compound  symmetry  theory  remark  highest zone-center phonon frequency [cm-1]  experimental value
triclinic Ba2Ru7O18  P-1, No. 2  DFT (r2SCAN)  without LO-TO splitting  757  -
orthorhombic Rb3Ti2Br9  Cmc21, No. 36  r²SCAN+U+rVV10  has imaginary modes; without LO-TO splitting  296  -
NaSr2IO6  P21/c  DFT (r2SCAN)  without LO-TO splitting  720  highest zone-centre phonon 725 cm⁻¹ (powder, Raman spectroscopy)
tetragonal PbZrO4  I41/a, No. 88  DFT (r2SCAN)  without LO-TO splitting  659  -
NiPtO3  R-3  r²SCAN+U  without LO-TO splitting  656  -
Ba3LaIrO6  R-3c  DFT (r2SCAN)  without LO-TO splitting  525  -
rhombohedral ordered Bi2Te1.5S1.5  R3m, No. 160  r²SCAN+rVV10  without LO-TO splitting  238  -
hexagonal La4MnSi3O13  P63, No. 173  r²SCAN+U  without LO-TO splitting  1016  -